Sr₂NiTeO₆ (I4/m, No. 87); DFT-PBEsol (remark: not the ground state); formation energy: -1.90 eV per atom
NaCrRhO₄ (Imma, No. 74); PBE+U; formation energy: -1.80 eV per atom
AlIn₃AsSb₃ (R3m, No. 160); DFT-PBEsol; formation energy: -0.10 eV per atom
Pr₃CdC (Pm3̄m, No. 221); SevenNet-l3i5 (machine-learned potential); formation energy: -0.20 eV per atom
WHfC₂ (P6̄m2, No. 187); SCAN (remark: doubtful: it includes the strain energy of another functional's geometry); formation energy: -0.33 eV per atom
TaNbO₅ (I4mm, No. 107); vdW-DF-cx (remark: doubtful: it includes the strain energy of another functional's geometry); formation energy: -2.59 eV per atom
Ga₅AsSb₄ (Imm2, No. 44); r2SCAN+D3(BJ) (remark: doubtful: it includes the strain energy of another functional's geometry); formation energy: -0.23 eV per atom
HfTiSi2 (Cmmm); MACE-MPA-0 (machine-learned potential); formation energy: -0.48 eV per atom
Ba₂TiNbS₆ (P3̄m1, No. 164); SevenNet-0 (machine-learned potential); formation energy: -1.58 eV per atom
CdGa₂As₂ (Cmmm, No. 65); DFT-PBE (remark: doubtful: it includes the strain energy of another functional's geometry); formation energy: 0.14 eV per atom
W₂S₃Se (P6̄m2, No. 187), P6̄m2 configuration, 20% heteroatomic pairs; PBE+D3(BJ); formation energy: -0.84 eV per atom
MgCd₂ZnO₄ (P3m1, No. 156); DFT-r2SCAN (remark: doubtful: it includes the strain energy of another functional's geometry); formation energy: -1.68 eV per atom
ZnGeS₂ (R3̄m, No. 166); DFT-PBEsol; formation energy: -0.39 eV per atom
cubic perovskite calcium zirconate, initial space group Cmmm; DFT-r2SCAN (remark: doubtful: it includes the strain energy of another functional's geometry); formation energy: -3.45 eV per atom [experimental value: CaZrO3 (Pnma): formation enthalpy -1767 kJ/mol (298 K, Kubaschewski's thermochemical tables)]
CsRbSCl₆ (P4/nmm, No. 129); DFT-PBEsol; formation energy: -1.13 eV per atom
ScPb₂TaS₆ (Fm3̄m, No. 225); SevenNet-l3i5 (machine-learned potential); formation energy: -0.83 eV per atom